Computed values

* La3PdGa3Ge2 in P-62m, (10-10) surface, 18.8 Å film: HSE06 calculated band gap E$_{g}$ 0.00 eV
* copper germanium sulfide in Fdd2, no. 43, (0 1 0) face, 11.2 Å film: HSE12s calculated band gap E$_{g}$ 1.70 eV; vs experiment: bulk Cu2GeS3 (Cc): band gap = 1.59 eV (exciton photoluminescence)
* Ag2 In1 O4 Sc1 in P$\bar{3}$m1, no. 164: HSE06 calculated band gap E$_{g}$ 2.19 eV
* Ag3 Cu1 Nb4 O12 in P1, no. 1: PBEsol+U calculated band gap E$_{g}$ 1.08 eV
* C1 In1 Zr3 in C2/m, no. 12: HSE06 calculated band gap E$_{g}$ 0.00 eV
* Cr1 K1 Li1 O4 in I$\bar{4}$, no. 82, (1 0 0) face, 8.3 Å film: HSE12s calculated band gap E$_{g}$ 4.59 eV
* Sc8Te9Se3 in Pm: MGGAC calculated band gap E$_{g}$ 0.55 eV
* ordered LaIn$_{0.5}$Ga$_{0.5}$ in Fm$\bar{3}$m, no. 225, (1 1 0) face, 13.5 Å film: HSE12 calculated band gap E$_{g}$ 0.00 eV